crystal & space group & system & functional & remark & result & measured \\
\hline
Li2W2O7 & P-1 & -1% biaxial strain in the (001) plane & HSE06@PBE & - & calculated band gap 5.34 eV & unstrained Li2W2O7 (P-1): band gap = 4.03 eV (powder, UV-Vis diffuse reflectance) \\
tetragonal CGeSi$_2$ & P-4m2, no. 115 & +1.6% uniaxial strain along [110] & DFT-LDA & - & volume 14.9 A^3/atom & - \\
alpha-nickel monosulfide & - & +3.6% biaxial strain in the (0001) plane & DFT-LDA & - & density of states N(E) averaged over approximately E$_F$ ± 0.2 eV 0.710 states/eV per atom; mean carrier speed at the Fermi energy 3.645 10⁵ m/s; strain energy 26.59 meV per atom; average in-plane stress (tensile positive) 9.154 GPa & - \\
LaOCl & P4/nmm & - & HSE06 hybrid DFT & - & calculated band gap 5.59 eV & - \\
tetragonal Cs$_2$LiBiCl$_6$ (cesium lithium bismuth chloride) & P4/mmm, no. 123 & - & DFT-LDA & doubtful & hole eff. mass (directional harmonic avg.) 2.040 m₀ & - \\
trigonal BGaInSb$_3$ & P3m1, no. 156 & - & DFT (PBEsol) & - & D$_{calc}$ 5.805 g cm⁻³; average nearest-neighbor distance ⟨d$_{NN}$⟩ 2.500 angstrom; lattice parameter a 4.186 angstrom; c-axis lattice parameter 10.57 angstrom; average Sb-site bond length (first coordination sphere) 2.573 angstrom & - \\
trigonal intermetallic NiAg$_2$In & P3m1, no. 156 & at 2 GPa & RPBE & - & density of states N(E) averaged over approximately E$_F$ ± 0.2 eV 0.582 states/eV per atom; mean carrier speed at the Fermi energy 5.236 10⁵ m/s & - \\
Ir2Co3AgAl6 & P-3m1 & - & DFT (PBE) & - & D$_{calc}$ 8.733 g cm⁻³; average nearest-neighbor distance ⟨d$_{NN}$⟩ 2.536 angstrom; lattice parameter a 4.195 angstrom; c-axis lattice parameter 10.37 angstrom; average Ir-site bond length (8 nearest neighbors) 2.559 angstrom & - \\
rhombohedral intermetallic Rb$_4$Au$_7$Sn$_2$ & R-3m, no. 166 & +0.75% biaxial strain in the (11-20) plane & WC & - & volume 30.2 A^3/atom & unstrained Rb4Au7Sn2 (R-3m): volume = 29.88 Å³/atom (diffraction) \\
monoclinic CdHg$_2$Te$_3$ (cadmium mercury telluride) & C2, no. 5 & -1.5% uniaxial strain along [100] & DFT (PBE) & without LO-TO splitting & highest phonon wavenumber at q = 0 (without LO–TO splitting) 174 cm^-1 & - \\
3R-tungsten disulphide & - & -3.6% biaxial strain in the (0001) plane & GFN1-xTB (tight binding) & - & calculated band gap 1.81 eV & unstrained WS2 (3R, R3m): optical gap = 2.07 eV \\
K2PtCl6-type rubidium hexachlorotitanate(IV) & - & - & PET-OMAD-S (machine-learned potential) & - & minimum optical phonon frequency ω$_{min}$ at the Γ point (imaginary modes negative) 40.49 cm^-1 & - \\
orthorhombic PbSrRu$_2$O$_6$ (lead strontium ruthenium oxide) & Imm2, no. 44 & - & revTPSS & - & net magnetic moment μ 0.37 μB/atom & - \\
In2Ga2As3Sb & Pm & +2% biaxial strain in the (001) plane & PET-MAD-S 1.6 (machine-learned potential) & - & strain energy 7.102 meV per atom; average in-plane stress (tensile positive) 2.075 GPa & - \\
monoclinic Rb$_4$Pd$_3$Ni$_3$S$_8$ (rubidium palladium nickel sulfide) & C2, no. 5 & -1% biaxial strain in the (001) plane & r2SCAN meta-GGA & - & strain energy 0.651 meV per atom; average in-plane stress (tensile positive) -0.439 GPa & - \\
Cs2PtAuO6 & Fm-3m & at 5 GPa & DFT (PBE) & - & lattice parameter a 8.342 angstrom; D$_{calc}$ 8.625 g cm⁻³; average nearest-neighbor distance ⟨d$_{NN}$⟩ 2.191 angstrom; shortest center-to-vertex distance in the Pt coordination polyhedron 1.972 angstrom; longest Pt–neighbour distance in the first coordination sphere 1.972 angstrom; volume change -6.033 % & - \\
GeF2 & Pnma & +3% biaxial strain in the (010) plane, other dimensions held & PBE+D3(BJ) & - & strain energy 0.669 meV per atom; average in-plane stress (tensile positive) 0.736 GPa & - \\
rhombohedral intermetallic CrCo$_3$ & R-3m, no. 166 & - & vdW-DF & - & density of states N(E) averaged over approximately E$_F$ ± 0.2 eV 1.489 states/eV per atom; mean carrier speed at the Fermi energy 2.592 10⁵ m/s; electron spin polarization in an energy window around E$_F$ -26.45 %; maximum atom-resolved spin moment 1.562 μ_B & - \\
tetragonal barium diselenide (BaSe$_2$) & I4/mmm, no. 139 & - & PET-OMAD-S+D3(BJ) (machine-learned potential) & without LO-TO splitting & highest phonon wavenumber at q = 0 (without LO–TO splitting) 271 cm^-1 & - \\
hexagonal Co$_7$Si$_4$ (cobalt silicide) & P-6m2, no. 187 & spins alternating (11-20) planes & DFT (PBE) & doubtful: the average over energy may be far from the value at the Fermi level itself, and can even change the other way & density of states N(E) averaged over approximately E$_F$ ± 0.4 eV 1.027 states/eV per atom & - \\
trigonal Ag$_3$Bi$_2$S$_6$Sb & P-3m1, no. 164 & - & HSEsol & - & calculated band gap 0.70 eV & - \\
rhombohedral Mg$_3$Zn$_4$O$_7$ (magnesium zinc oxide) & R3m, no. 160 & R3m order with 43% unlike pairs & MACE-MPA-0 (machine-learned potential) & - & energy relative to the R3m ordering with 29% unlike pairs -2.873 meV per atom & - \\
Dy2Fe14Al3 & R-3m & - & DFT (PBE) & - & volume 13.7 A^3/atom & - \\
MnP-type nickel monogermanide & - & -3.6% biaxial strain in the (001) plane, other dimensions held & DFT (PBEsol) & - & density of states N(E) averaged over approximately E$_F$ ± 0.2 eV 0.297 states/eV per atom; strain energy 43.82 meV per atom; average in-plane stress (tensile positive) -16.16 GPa & - \\
TiAg & Pm-3m & - & DFT (PBE) & without LO-TO splitting & highest phonon wavenumber at q = 0 (without LO–TO splitting) 170 cm^-1 & - \\
Cs6NiCdO2 & P-6m2 & -1% biaxial strain in the (10-10) plane & DFT (PBE) & - & maximum atom-resolved spin moment 0.760 μ_B; average in-plane stress (tensile positive) -0.136 GPa & - \\
SbFeNi2O6 & R3 & +2% biaxial strain in the (0001) plane & DFT (PBE) & doubtful & density of states N(E) averaged over approximately E$_F$ ± 0.2 eV 0.229 states/eV per atom; electron spin polarization in an energy window around E$_F$ -99.51 %; strain energy 7.593 meV per atom & - \\
GaAlS3 & Pmn21 & - & MACE-MPA-0+D3(BJ) (machine-learned potential) & - & minimum optical phonon frequency ω$_{min}$ at the Γ point (imaginary modes negative) -89.93 cm^-1 & - \\
orthorhombic magnesium silicon arsenide (MgSiAs$_2$) & Pna2$_1$, no. 33 & - & DFT (PBEsol) & - & D$_{calc}$ 3.574 g cm⁻³; average nearest-neighbor distance ⟨d$_{NN}$⟩ 2.412 angstrom; lattice parameter a 6.839 angstrom; b 8.331 angstrom; c-axis lattice parameter 6.598 angstrom; average As-site bond length (2 nearest neighbors) 2.361 angstrom & - \\
Sn2Pb5Si & R3m & - & DFT (PBE) & - & volume 38.9 A^3/atom & - \\
indium(II) sulfide (InS) & - & two-dimensional structure, +2.4% biaxial strain in its plane & DFT (PBEsol) & - & calculated band gap 1.52 eV & - \\
tetragonal C$_3$Si & P-4m2, no. 115 & +1% biaxial strain in the (001) plane & rSCAN & - & strain energy 3.034 meV per atom; average in-plane stress (tensile positive) 6.143 GPa & - \\